First-principles data

Al₄HgMnSe₈ (F-43m, No. 216) | HSE06 (remark: not the ground state) | net spin moment: 0.36 μB per atom
FeKS₂ (C2, No. 5), fixed KFeSe₂ cell | PBE | net spin moment: 0.00 μB per atom
Cl₆PbTi (Pmma, No. 51) | HSE06 | net spin moment: 0.08 μB per atom
Fe3Co2Ni (Cmmm) | PBE | net spin moment: 2.06 μB per atom
Fe₄Ni₃O₁₂Y (Im-3, No. 204) | PBE+U | net spin moment: 1.15 μB per atom
Ba3NiTa2O9 (P-3m1) | PBEsol | net spin moment: 0.13 μB per atom
CrF₅KNa (Cmcm, No. 63) | r²SCAN | net spin moment: 0.38 μB per atom
ordered K₀.₅Rb₁.₅NiO₂ (Amm2, No. 38), -2.4% (001) biaxial strain | WC | net spin moment: 0.40 μB per atom
FeMn₅Sn₂ (Amm2, No. 38), +1.2% (010) biaxial strain | PBE | net spin moment: 1.34 μB per atom
La₃Mn₂O₈Y (P4mm, No. 99) | r²SCAN | net spin moment: 0.00 μB per atom
Sr3Co2O5Cl2 (I4/mmm), +1.5% uniaxial strain along [110], other dimensions held | PBE+D3(BJ) (remark: doubtful) | net spin moment: 0.30 μB per atom
AgCo₂Pd (P2/m, No. 10), under uniaxial strain of +1% in the [001] direction | PBEsol | net spin moment: 0.94 μB per atom
BiMnRb (P4/nmm, No. 129) | PBE | net spin moment: 0.00 μB per atom
Cl₃V, nanosheet, biaxial in-plane strain ε = -1.2% | PBE | net spin moment: 0.50 μB per atom
TaVS2Se2 (P3m1), on the lattice of TaReS2Se2 | PBE+D3(BJ) | net spin moment: 0.15 μB per atom
Cl₄I₄SbV (Pmmm, No. 47), under +3% shear between [100] and [001] | LDA | net spin moment: 0.07 μB per atom
CoNiSnZn (P4mm, No. 99) | SCAN | net spin moment: 0.33 μB per atom
La₂MnO₆Sn (Fm-3m, No. 225), at 10 GPa | PBE | net spin moment: 0.47 μB per atom
FeSe₄Ta (P-6m2, No. 187) | PBE | net spin moment: 0.26 μB per atom
VPtSe4 (P-3m1) | PBE+D3(BJ) | net spin moment: 0.20 μB per atom
CdCoO₂ (Pmmm, No. 47), at 4.5 GPa | PBE | net spin moment: 0.00 μB per atom
Na2NiTiO4 (P2/m), +0.75% biaxial strain in the (100) plane | RPBE+U | net spin moment: 0.25 μB per atom
NbO₄V (Cmmm, No. 65) | PBE | net spin moment: 0.32 μB per atom
AlCr₂HfN₄ (P2/m, No. 10) | PBE | net spin moment: 0.63 μB per atom
BiO₆Sc₂Ti (R32, No. 155) | SCAN | net spin moment: 0.10 μB per atom
BrCrO, nanosheet, biaxial in-plane strain ε = +3% | PBE+U | net spin moment: 1.00 μB per atom
CuZn2Mn9O16 (C2) | PBE+U | net spin moment: 0.14 μB per atom
S₄SnV (P3m1, No. 156), ferromagnetic order | PBE+D3(BJ) | net spin moment: 0.17 μB per atom
Mn₃OPt (P-4m2, No. 115), under uniaxial strain of +1.6% in the [110] direction | r²SCAN | net spin moment: 0.00 μB per atom
Fe₂PdPt (Pmm2, No. 25), fixed Fe₂PtNi cell | PBEsol | net spin moment: 1.52 μB per atom
Mg4MnO5 (I4/mmm), +2% biaxial strain in the (001) plane, other dimensions held | PBEsol | net spin moment: 0.48 μB per atom
FeCl2 (P42/mnm) | LAK (remark: not the ground state) | net spin moment: 1.33 μB per atom [experiment: FeCl2 (R-3m): saturation moment per atom = 1.467 μB (single crystal, in a saturating field, 4.2 K, saturation magnetisation above the metamagnetic transition)]